In the lab, BaZnO2 (P3121) shows a volume of 17.00 Å³/atom (diffraction). We ran PET-OMAD-S (machine-learned potential) on barium zincate (R-3m, #166) and found that its atomic volume is 21.9 Å3/atom.
We ran r²SCAN+rVV10 on Ca3MnCuO5 (Imm2, #44) and found that its total magnetic moment per atom is 0.40 μB per atom.
We ran HSE06 on lead thiosilicate (P2_1/m, #11) and found that its calculated bandgap is 2.57 eV.
When In3Al2SbS6 (C2/m) is calculated with GGA-PBEsol (remark: without LO-TO splitting), the top zone-centre optical mode is 341 1/cm.
When BaScCuTe3 (P2_1/m, #11) is calculated with r²SCAN, the orientationally averaged effective hole mass (harmonic average) is 0.472 mₑ.
When HfSi3C4 (P-4m2) is calculated with r²SCAN, the lowest zone-center optical phonon frequency (negative if imaginary) is 128.3 1/cm.
We ran r²SCAN on ordered Sc0.25Ga0.25Al0.5N (P3m1, #156) (uniaxial strain ε = +1% along [0001]) and found that its strain averaged over the two transverse directions is -0.243 %.
When CaAl2As2 (R-3m, #166) is calculated with GGA-PBEsol, the stiffness matrix element C44 is 37.33 GPa, the ν_VRH is 0.238, the longitudinal wave velocity of the polycrystalline aggregate is 5.692 km/s, the polycrystalline shear wave velocity is 3.337 km/s and the elastic-constant Debye temperature T_D is 387.4 K.